First-principles data

| Formula | Space group | Case | Functional | Remark | Result | measured |
|---|---|---|---|---|---|---|
| Cr₃C₂ | Cmcm, No. 63 | under uniaxial strain of +2.4% in the [010] direction, other dimensions fixed | optB86b-vdW | - | density of states within about 0.2 eV of the Fermi level 0.751 states/eV per atom | - |
| VCsCl₆ | F4̄3m, No. 216 | - | HSE06 hybrid DFT | - | bulk modulus 5 GPa | - |
| Hf3VCo4 | P4/mmm | - | PBEsol+SOC | - | magnetic moment 0.5 μB/atom | - |
| AlSnMn₂ | P4/mmm, No. 123 | - | DFT (PBEsol) | - | volume 14 Å³/atom | - |
| Ag₂MgSiTeSe₃ | Cm, No. 8 | ordered, space group Cm, 50% unlike pairs | vdW-DF-C09 | doubtful: it includes the strain energy of another functional's geometry | formation energy -0.3 eV/atom | - |
| PtHf₂S₂Se₄ | Cm, No. 8 | uniaxial [001] strain of +1% | r²SCAN+D3(BJ) | - | energy relative to the unstrained cell 0.107 meV/atom; uniaxial stress, positive in tension 0.203 GPa | - |
| Cu₈CaBaP₄ | C2/m, No. 12 | (100) in-plane biaxial strain of +0.75% | PET-OMat-S (machine-learned potential) | - | volume 17 Å³/atom | - |
| CoIr₂W | P4/mmm, No. 123 | - | MACE-MPA-0 (machine-learned potential) | - | elastic Debye temperature 455.3 K | - |
| Cu₂MgCa₂ | Immm, No. 71 | - | r2SCAN meta-GGA | - | elastic Debye temperature 277.7 K | - |
| CuAu-ordered In₀.₅Ga₀.₅P | P4̄m2, No. 115 | (001) in-plane biaxial strain of -1.2% | DFT (PBEsol) | without LO-TO splitting | highest zone-center phonon 344 cm-1 | unstrained In0.5Ga0.5P (alloy, F-43m): highest zone-centre phonon 372 cm⁻¹ (infrared transmission) |
| Sn₃Hf₂S₆Se₄ | P3m1, No. 156 | - | rev-vdW-DF2 | - | theoretical band gap 0.6 eV | - |
| Na₂FeC₅N₆H₄O₃ | Pnnm, No. 58 | - | DFT (PBEsol) | - | electron effective mass 9.14 m_e | - |
| MoTiCN | P4/mmm, No. 123 | with the lattice vectors of TiZrCN | optB88-vdW | without LO-TO splitting | highest zone-center phonon 444 cm-1 | - |
| Al₂LuMg₃N₃O₃ | C2/m, No. 12 | - | r2SCAN meta-GGA | - | volume 10 Å³/atom | - |
| LaCoGe | P4/nmm | -2.25% biaxial strain in the (001) plane, other dimensions held | DFT (PBEsol) | - | theoretical band gap 0.0 eV | - |
| V2AlC MAX phase | P63/mmc | - | DFT (PBEsol) | - | volume 12 Å³/atom | - |
| SnCuAg | I4/mmm, No. 139 | - | r2SCAN meta-GGA | - | volume 18 Å³/atom | - |
| Sn₄CdMgO₆ | Pm, No. 6 | - | r²SCAN+D3(BJ) | - | formation energy -1.5 eV/atom | - |
| Ga₂Ag₂ScSr | P3̄m1, No. 164 | - | r²SCAN+rVV10 | - | formation energy -0.5 eV/atom | - |
| Lu₅GdN₆ | C2/m, No. 12 | - | HSE06 hybrid DFT | doubtful | electron effective mass 0.17 m_e | - |
| La₄AsP₂Se | P2/m, No. 10 | - | HSE06 hybrid DFT | - | volume 28 Å³/atom | - |
| SnPb4S2Te3 | I4mm | - | TASK | - | theoretical band gap 0.6 eV | - |
| SnPbO₃ | I4/mcm, No. 140 | (001) in-plane biaxial strain of +0.75% | r2SCAN meta-GGA | - | theoretical band gap 2.2 eV | unstrained SnPbO3 (Fd-3m): band gap 2.8 eV (powder, UV-vis diffuse reflectance) |
| Heusler SnCo₂Mn | - | - | OFR2 | - | formation energy -0.2 eV/atom | formation enthalpy -62.41 kJ/mol (powder, 298 K, high-temperature direct synthesis calorimetry) |